Computed values

With PBEsol, we obtain for trigonal CaTa₂O₆ (P3̄1m) a volume of 13.2 Å³ per atom. Experiment gives CaTa2O6 (Pnma) a volume of 12.41 Å³/atom (diffraction). Calculations on Rh2P (Fm-3m) with PBEsol yield a formation energy of -0.82 eV per atom. With PBEsol, we obtain for clausthalite (PbSe) (biaxial ε∥ = -1.5%, (111) plane) (remark: without LO-TO splitting) a highest zone-center phonon frequency of 60 cm⁻¹. Experiment gives unstrained PbSe (Fm-3m) a zone-centre TO phonon of 5.4 meV (far-infrared reflection). Calculations on defect chalcopyrite CdIn2Se4 (I-4) with PBEsol yield a density of 5.533 g/cm³, a mean distance to the nearest neighbour of 2.610 Å, a lattice constant a of 5.848 Å, a lattice constant c of 11.55 Å and a mean distance from the In site to its 4 nearest neighbours of 2.606 Å. When it is measured, the density is 5.54 g/cm³ (β) and a = 5.81 Å (β, 300 K). With PBEsol, we obtain for O3-NaRhO₂ (R3̄m) (biaxial ε∥ = +3%, (0001) plane) a transverse speed of sound in a polycrystal of 3.454 km/s and an elastic Debye temperature of 510.4 K. Calculations on TiNbMo2 (Fm-3m) with r2SCAN (remark: doubtful) yield an electron-phonon coupling constant λ of 0.768. With GFN1-xTB (tight binding), we obtain for cubic GaP a volume of 22.5 Å³ per atom. Experimentally, GaP (F-43m) has a volume of 20.24 Å³/atom (diffraction). Calculations on trigonal MgCdS₂ (P3m1) (uniaxial [0001] strain of +3%, laterally clamped) with PBEsol yield a mean distance to the nearest neighbour of 2.497 Å, a shortest distance from Mg to its first shell of neighbours of 2.482 Å and a longest distance from Mg to its first shell of neighbours of 2.488 Å.